Crystal, Space group, Case, Functional, V/N [Å^3/atom], lab value
CdZn₄STe₄, I4̄, -, Stillinger-Weber (force field), 27.5, -
Sr3Ca3Pt3Ag2Au, C2, -, optB88-vdW, 26.3, -
In₂AlGaS₄, I4̄2m, -, HSE06, 23.6, -
CsCl-type RhIn, Pm-3m, -, PBEsol, 16.2, volume = 16.32 Å³/atom (diffraction)
Sc₃SiC, Pm3̄m, -, r2SCAN, 17.3, -
Cu₂STe, P4̄m2, +2.4% biaxial strain parallel to (100), r2SCAN, 21.0, -
SnBr₂I₂, C2/c, at 4.5 gigapascals, PBEsol+D3(BJ), 29.4, -
TiSn, Pnma, -, HSE06, 19.9, -
Cd2HgSTe2, Cm, -, r2SCAN, 31.7, -
KNaTeCl₆, P312, -, r2SCAN+D3(BJ)-ATM, 30.3, -
PtPdAgMg, Pmmm, -, HSE06, 15.9, -
ScTi₂B₆, P6/mmm, -, optB88-vdW, 9.0, -
Mn₂InB₂, Cmmm, -, HSE06, 10.2, -
PdNi₂AgSn₂, Cmmm, -, rMS-RPBEl, 17.8, -
AgCd₂GaTe₄, I4̄2m, -, Hartree-Fock, 36.6, -
LiTiRhSn, F4̄3m, -, PET-OMAD-S+D3(BJ) (machine-learned potential), 14.5, -